DFT results

GaPOS₃ [P1, triclinic], uniaxial strain ∥ [001]: +2.4%; evGW@r2SCAN; calculated minimum direct energy gap 5.526 eV
Ba2ScSbO6 [Fm-3m], +0.75% biaxial strain in the (001) plane; r2SCANh+SOC; calculated minimum direct energy gap 5.081 eV [measured: unstrained Ba2ScSbO6 (Fm-3m): band gap 4.2 eV (powder, diffuse reflectance)]
SnCdNa₂S₄ [I4̄, tetragonal]; HSE; calculated minimum direct energy gap 3.015 eV
Cu₂LuLaO₂Te₂ [P4mm, tetragonal], same cell size and shape as LaLuCu₂O₂Se₂; DSH+SOC; calculated minimum direct energy gap 2.202 eV
AlIn₃Sb₂As₂ [C2, monoclinic]; GLLB-SC; calculated minimum direct energy gap 0.507 eV
AlSCl [P3m1, trigonal]; optPBE-vdW; calculated minimum direct energy gap 3.725 eV
Ga₂Cu₂Se₃S [C2, monoclinic]; HSE; calculated minimum direct energy gap 1.551 eV [measured: CuGaS0.5Se1.5 (alloy, I-42d): optical gap 1.67 eV (absorption)]
Ga3AlPAs3 [Pmm2], +1.5% biaxial strain in the (001) plane; HSE; calculated minimum direct energy gap 1.699 eV
Sr₃GeO₅ [P4̄3m, cubic], at p = 20 GPa; HSE; calculated minimum direct energy gap 4.250 eV
SnPbSSe [R3m, rhombohedral], uniaxial strain ∥ [11̄00]: +1.6%; HSE; calculated minimum direct energy gap 0.466 eV
AlGaN₂ [P4/nmm, tetragonal], at p = 2.5 GPa; SCAN0; calculated minimum direct energy gap 4.863 eV
Ba₂HFI₂ [P4̄m2, tetragonal], uniaxial strain ∥ [110]: +1.6%; HSE; calculated minimum direct energy gap 4.497 eV
Ca3ZnN2O [P4/mmm]; r2SCANh; calculated minimum direct energy gap 2.138 eV
AuSrBaAs [F4̄3m, cubic]; M06-2X; calculated minimum direct energy gap 3.248 eV
CaAg₂SiTe₄ [I4̄2m, tetragonal]; r²SCAN; calculated minimum direct energy gap 1.615 eV
herzenbergite (tin monosulfide), (100)-plane biaxial strain: +3%; GGA-PBEsol (remark: doubtful: it relaxed to a cell whose proportions differ from the given one's by over 8%); calculated minimum direct energy gap 0.817 eV [measured: unstrained SnS (orthorhombic, Pnma): smallest direct gap 1.3 eV (bulk)]